Calculated properties

BeBaHF3 (space group Pnma, orthorhombic) was studied in DFT (r2SCAN), where its formation energy equals -3.07 eV/atom.

Ir5Si3 (space group R-3m, rhombohedral) was studied in DFT (r2SCAN), where its magnetic moment equals 0.00 μB/atom.

V16InMg30CuO72 (space group P3, trigonal) was studied in DFT (r2SCAN), where its volume equals 10.0 Å³/atom.

Within DFT (r2SCAN), Li2La5Y3Si6O24(O2) (space group P3) is found to have a hole self-trapping energy of 1.40 eV and a depth of the self-trapped hole's level of 2.94 eV.

Pt4YRb (space group R-3m, rhombohedral) was studied in DFT (r2SCAN), where its formation energy equals -0.72 eV/atom.

the Tl4Zr2Sc2C3 (0001) surface (space group R-3m, rhombohedral) was studied in DFT (r2SCAN), where its work function equals 3.32 eV.

Mg3(BO3)2 (space group Pnnm) was studied in DFT (r2SCAN), where its volume equals 9.2 Å³/atom. In experiments on Mg3(BO3)2 (Pnnm), the volume is 9.29 Å³/atom (diffraction).

trirutile WTaLiO6 was studied in hybrid DFT (HSE06), where its calculated least direct gap equals 4.55 eV.

LuSiO3 (space group P41212) was studied in DFT (r2SCAN), where its magnetic moment equals 0.00 μB/atom.

the Zn3Pt (102) surface (space group Pmmn, orthorhombic) was studied in DFT (r2SCAN), where its work function equals 4.23 eV.

Ba2TlF7 (space group P2_1/c, monoclinic) was studied in DFT (r2SCAN), where its calculated band gap equals 4.29 eV.

Within DFT (r2SCAN), MgSe (space group P63/mmc) is found to have a bulk modulus of 53 GPa. As measured, MgSe (Fm-3m) has a bulk modulus of 62.8 GPa (powder, energy-dispersive X-ray diffraction under pressure).

Within DFT (r2SCAN), Zn3RuMg2 (space group R-3m, rhombohedral) is found to have a bulk modulus of 102 GPa.

Within r2SCAN+rVV10, K3Y4Te8 (space group C2/m) is found to have a formation energy of -1.56 eV/atom.

Within DFT (r2SCAN), Al13WZr28C14 (space group P-6, hexagonal) (remark: the magnetic order is undecided) is found to have a largest atomic moment of 0.12 μB, a magnetisation of 0.01 T and a size of the spin polarisation at Fermi level of 2 %.

Within DFT (r2SCAN), Mo3MgK2O8 (space group R3m, rhombohedral) is found to have a formation energy of -2.20 eV/atom.